Crystal; Space group; Case; Method; Remark; Result; observed
Ga3PAsSb(0 1 0); Cm; 8.2 Å thick film; r2SCAN+D3(BJ); -; EA 3.91 eV; -
InGaAlAs3; P3m1; (11-20) surface, 6.2 Å film; PBE; -; ionisation energy 5.11 eV; -
Ga3InP2As2; Cm; -; HSE06@PBE; -; calculated direct gap Eg,dir 1.513 eV; -
Al3Ga3P2As4; P3m1; -; PET-MAD-S 1.6 (machine-learned potential); -; bulk modulus B 71 GPa; -
MgCa3Si2; Pn-3m; -; PBE; -; bulk modulus B 39 GPa; -
CaMgSe2; P4/mmm; -; LDA; -; "Debye characteristic temperature from elastic data 363.6 K; ΔE_mix vs. Fm-3m MgSe and Fm-3m CaSe 49.19 meV atom⁻¹"; -
Cd2BeTe3; Imm2; -; PBEsol; doubtful; static dielectric constant κ 11.1; -
PbC2O4; P-1; 2D sheet, 2 layers thick; HSE06@PBE; -; ionisation energy 6.68 eV; -
delta-GaSe; P63mc; neutral Ga vacancy (site 3 of 4), 48-atom cell; PBE+D3(BJ); -; "avg. 1NN radial relaxation around the defect (+ outward, − inward) -0.626 angstrom; greatest distance moved by any host atom 1.198 angstrom"; -
VWGe4; F222; -; r2SCAN; -; "electronic DOS in a window of about ±0.4 eV centered on the Fermi energy 0.259 states/eV per atom; near-EF spin polarization -19.16 %; highest spin moment of any atom 1.040 μ_B"; -
tetragonal scheelite KO4I(0 0 1); -; 13.0 Å thick film; PBE0@PBE; -; EA 4.24 eV; -
tetragonal ZrOS(1 0 0); P4/nmm; 3.6 Å thick film; PBE; -; E_surf 0.30 J m⁻²; -
In; -; (10-11)-oriented slab, ~12 Å thick, outermost In replaced by Sb; PBE+rVV10L; -; workfunction 4.58 eV; -
MgGeN2(10-10); R-3m; 4.3 Å thick film; PBEsol; -; calculated Eg 0.00 eV; MgGeN2 (Pna21): band gap = 4.28 eV (film, optical transmittance)
TlBaSiH(11-20); P3m1; 9.0 Å thick film; HSE06@PBE; -; ionisation energy 4.00 eV; -
CdAu(11-20); P-6m2; 9.1 Å thick film; PBE+D3; -; electronic DOS in a window of about ±0.2 eV centered on the Fermi energy 0.323 states/eV per atom; -
Sb2Se3; Pnma; -; HSE06+D3(BJ); -; calculated direct gap Eg,dir 1.274 eV; smallest direct gap = 1.17 eV (orthorhombic, 298 K)
Al2V3TiC2; P3m1; Ge_{Al} defect (next to 6 Al and 6 V), 1-in-8 replacement; PBEsol; -; electronic DOS in a window of about ±0.4 eV centered on the Fermi energy 0.523 states/eV per atom; -
GeSi5(1 0 0); Imm2; 7.8 Å slab, dangling bonds saturated with H; HSEsol; -; ionisation energy 5.16 eV; -
wurtzite SiGe(11-20); -; 11.9 Å slab, dangling bonds saturated with H; SevenNet-l3i5 (machine-learned potential); -; excess energy per unit surface area vs. the bulk and free H2 molecules 0.263 J m⁻²; -
CsCl-type MgRh; Pm-3m; (110) surface, 11.0 Å film; PBE; -; "average nearest-neighbour interatomic distance 2.674 angstrom; distance between the top and bottom atomic planes of the slab 8.939 angstrom; minimum nearest-neighbour distance 2.635 angstrom"; -
WMg; Cmmm; (001) biaxial strain, ε∥ = -1.5%; PBEsol; -; electronic DOS in a window of about ±0.4 eV centered on the Fermi energy 0.579 states/eV per atom; -
HfO2; Pbca; (001) surface, 15.3 Å film; PBE; -; "average nearest-neighbour interatomic distance 2.067 angstrom; distance between the top and bottom atomic planes of the slab 14.48 angstrom; minimum nearest-neighbour distance 1.965 angstrom"; -
zinc-blende AlP; F-43m; (110) surface, 17.4 Å film; r2SCAN; -; E_surf 1.04 J m⁻²; -
NiSe; P4/nmm; 2D sheet, 1L; LDA; doubtful: it includes the strain energy of another functional's geometry; E_f -0.05 eV/atom; -
AlGaAs2(1 1 0); Pmn21; 10.8 Å thick film; PBE+SOC; -; calculated direct gap Eg,dir 0.993 eV; -
NaNO2; Imm2; (110) surface, 14.8 Å film; r2SCAN; -; EA 3.23 eV; -
BiNa; P4/mmm; -; PBE; -; "a 3.443 angstrom; c-axis length 4.903 angstrom"; a = 3.46, c = 4.8 Å (powder)
Hf2Mo2C3; R3m; neutral Hf vacancy (3-fold site), 28-atom cell, from the pure elements; PBEsol; -; formation energy 4.25 eV; -
Hf3C2N; Immm; -; SCAN; -; calculated Eg 0.00 eV; -
Ga2Te5(1 0 0); I4/m; 11.8 Å thick film; LDA; -; calculated Eg 0.93 eV; Ga2Te5 (I4/m): smallest direct gap = 1.36 eV (film, optical absorption corrected for scattering)
NbS2; P63/mmc; 2D sheet, 2 layers thick; LDA; -; electronic DOS in a window of about ±0.2 eV centered on the Fermi energy 0.808 states/eV per atom; -